Simulation summary

According to PET-OMAD-S (machine-learned potential), La3Mo2WN6 [C2/m] has an average volume per atom of 14 Å³/atom.
According to DFT (PBEsol), Hf2Co2Zn [Immm, orthorhombic] has an average volume per atom of 15 Å³/atom.
At the PET-OMAD-S (machine-learned potential) level, ordered Ga0.5Al1.5NP [Cm, monoclinic] shows an average volume per atom of 15 Å³/atom.
At the DFT (PBEsol) level, Heusler YCu2In shows an average volume per atom of 17 Å³/atom. In experiments on it, the volume is 17.98 Å³/atom (diffraction).
According to DFT (PBEsol), Mg4SnSeS2Te2 [Pm, monoclinic] has an average volume per atom of 22 Å³/atom.
At the DFT (r2SCAN) level, BaCd [Pmma, orthorhombic] shows an average volume per atom of 38 Å³/atom.
According to DFT (r2SCAN), Zr2TiMoZn2 [Cmmm, orthorhombic] has an average volume per atom of 17 Å³/atom.
According to PET-MAD-S 1.6 (machine-learned potential), HfMoS2TeSe [Imm2, orthorhombic] has an average volume per atom of 23 Å³/atom.
According to DFT (PBEsol), CoGaGe [F-43m, cubic] has an average volume per atom of 14 Å³/atom.
According to DFT (r2SCAN), Ti2InN [P63/mmc] has an average volume per atom of 14 Å³/atom.
According to DFT (PBEsol), Hf5Fe4Pd [P4/mmm, tetragonal] has an average volume per atom of 15 Å³/atom.
At the DFT (PBEsol) level, SrIrCuO5 [C2/c, monoclinic] (remark: doubtful) shows an average volume per atom of 13 Å³/atom.
At the DFT (PBEsol) level, UWC2 [Pnma, orthorhombic] shows an average volume per atom of 12 Å³/atom.
At the r2SCAN+SOC level, Rh3Ga [Pm-3m, cubic] shows an average volume per atom of 14 Å³/atom.
At the PET-OMat-S (machine-learned potential) level, europium diselenide [Immm, orthorhombic] shows an average volume per atom of 28 Å³/atom.
According to PET-OMat-S (machine-learned potential), Hf3ZrZn2In5 [Pm, monoclinic] has an average volume per atom of 21 Å³/atom.
According to DFT (PBEsol), MgPbGeSnSe4 [Imma, orthorhombic] has an average volume per atom of 24 Å³/atom.
According to SevenNet-l3i5 (machine-learned potential), IrNiO4 [I4_1md, tetragonal] has an average volume per atom of 11 Å³/atom.
According to MACE-MPA-0 (machine-learned potential), EuPt2 [Fd-3m] has an average volume per atom of 20 Å³/atom. Measurements on EuPt2 (Fd-3m) find a volume of 18.59 Å³/atom (diffraction).
At the DFT (PBEsol) level, ordered Cs2Rb2Zn0.5Hg0.5Bi2 [C2/m, monoclinic] shows an average volume per atom of 52 Å³/atom.
According to WC, LaB7C [P-6m2, hexagonal] has an average volume per atom of 14 Å³/atom.
At the DFT (r2SCAN) level, RuSbAs [P2_1/c, monoclinic] shows an average volume per atom of 19 Å³/atom.
According to rMS-RPBEl, Cu2Au7 [P-31m, trigonal] has an average volume per atom of 16 Å³/atom.
At the SevenNet-l3i5 (machine-learned potential) level, MnCo4Pd [P2/m, monoclinic] shows an average volume per atom of 12 Å³/atom.
At the HSE06+D3 level, HfNAt [Pmmn, orthorhombic] shows an average volume per atom of 25 Å³/atom.
At the DFT (r2SCAN) level, MgAgBi [P4/nmm, tetragonal] shows an average volume per atom of 24 Å³/atom.
According to DFT (PBEsol), NaGaTe2 [I-42d, tetragonal] has an average volume per atom of 33 Å³/atom.
At the r2SCAN+D3(BJ) level, Ba2Pt3 [Cmce, orthorhombic] shows an average volume per atom of 25 Å³/atom.
At the SevenNet-0 (machine-learned potential) level, ordered Ba0.5Ca0.5TiO3 [P4mm, tetragonal] shows an average volume per atom of 13 Å³/atom.
According to MACE-MPA-0 (machine-learned potential), V5Mo4Rh [P4/mmm, tetragonal] has an average volume per atom of 14 Å³/atom.
According to r2SCAN+SOC, KLiHgF6 [P312, trigonal] has an average volume per atom of 16 Å³/atom.
At the DFT-LDA level, VTaO4 [P2_1/c, monoclinic] shows an average volume per atom of 11 Å³/atom.